compound  space group  system  theory  remark  result  experimental value
Al3Y  Pm-3m  on the lattice of Mg3Y  WC  without LO-TO splitting  top zone-centre optical mode 177 cm⁻¹  -
monoclinic Li₄AgAu₃S₄  #12  -  EV93  -  orientationally averaged electronic relative permittivity ε_r,∞ 5.617; isotropically averaged refractive index n(λ → ∞) 2.370  -
monoclinic Sn₅SiC₆  #8  -  DFT-PBEsol  -  volume per atom 15.2 Å³ per atom  -
Ba4PCl5  Immm  -  MACE-MPA-0 (machine-learned potential)  -  lowest Γ-point phonon frequency excluding acoustic modes (imaginary reported as negative) 37.37 cm⁻¹  -
trigonal GaAl₂AsBi₂  #156  -  DFT-PBEsol  -  formation energy from the elements 0.00 eV per atom  -
ZrVGa  I4/mmm  on the lattice of ZrVSn  DFT-PBEsol  -  density of states within about 0.2 eV of the Fermi energy 1.211 states/eV per atom  -
VAu  P21/m  -  hybrid DFT (HSE06)  -  density of states within about 0.2 eV of the Fermi energy 0.488 states/eV per atom; mean Fermi velocity ⟨v_F⟩ 4.604 10⁵ m/s  -
monoclinic CsK₃Ag₂Sb₂  #6  -  DFT (LDA)  -  calculated bandgap energy 0.91 eV  -
orthorhombic BaScAgTe₃  #63  -  DD-PBE0  -  calculated bandgap energy 0.94 eV  -
orthorhombic Ga₃AlAsSb₃  #25  ε_biax = -2.4% in the (100) plane  SevenNet-0 (machine-learned potential)  -  elastic strain energy 8.048 meV atom⁻¹; average in-plane normal stress (+ tensile, − compressive) -1.897 GPa  -
tetragonal Au₃BiS₄  #121  -  MS1  -  density of states within about 0.2 eV of the Fermi energy 0.618 states/eV per atom  -
YAlSi  P4/nmm  -  DFT-PBEsol  -  room-temperature resistivity 37.3 μΩ-cm  -
trigonal Nb₃V₂CN₄  #156  -  PET-OMat-S (machine-learned potential)  -  Hill shear modulus 194.5 GPa; Young's modulus E in the Hill approximation 483.8 GPa; elastic constant C11 573.6 GPa; elastic constant C12 166.9 GPa; elastic constant C13 158.7 GPa; elastic constant C33 730.4 GPa  -
Ca4As2HBr  R-3m  -  PET-OMAD-S (machine-learned potential)  without LO-TO splitting  top zone-centre optical mode 659 cm⁻¹  -
tetragonal LiYS₂  #141  ε_biax = +1.6% in the (001) plane  DFT (r2SCAN)  without LO-TO splitting  top zone-centre optical mode 274 cm⁻¹  -
cubic BaZrO₃  -  -  QSGW  -  calculated lowest direct bandgap 5.982 eV  smallest direct gap 4.86 eV (cubic perovskite, UV-visible transmittance)
tetragonal YBaCuFeO₅  #99  -1% uniaxial strain parallel to [001]  hybrid DFT (HSE06)  not the ground state; doubtful  calculated bandgap energy 1.12 eV  -
Ga4B2N4AsP  Cm  -  DFT (r2SCAN)  -  formation energy from the elements -0.43 eV per atom  -
tetragonal InGa₂AlAs₄  #82  -  hybrid DFT (HSE06)  -  calculated bandgap energy 1.43 eV  -
tetragonal CaAl₂S₄  #97  -  SG4  -  lowest Γ-point phonon frequency excluding acoustic modes (imaginary reported as negative) 76.03 cm⁻¹; orientationally averaged electronic relative permittivity ε_r,∞ 5.324; isotropically averaged refractive index n(λ → ∞) 2.307; birefringence (n_e − n_o) 0.134  -
Pb3MgSe4  P4/mmm  -  hybrid DFT (HSE06)  -  lowest Γ-point phonon frequency excluding acoustic modes (imaginary reported as negative) -100.4 cm⁻¹  -
rhombohedral RbRhSe₂  #166  cell parameters taken from CsRhSe₂  WC  -  calculated lowest direct bandgap 0.869 eV  -
trigonal SrCa₂Te₃  #164  -  DFT-PBEsol  -  formation energy from the elements -1.68 eV per atom  -
rhombohedral Na₃MoO₃F₃  #146  ε_biax = -1.5% in the (0001) plane  DFT-PBEsol  -  volume per atom 13.1 Å³ per atom  unstrained Na3MoO3F3 (R3): volume 13.31 Å³/atom (diffraction)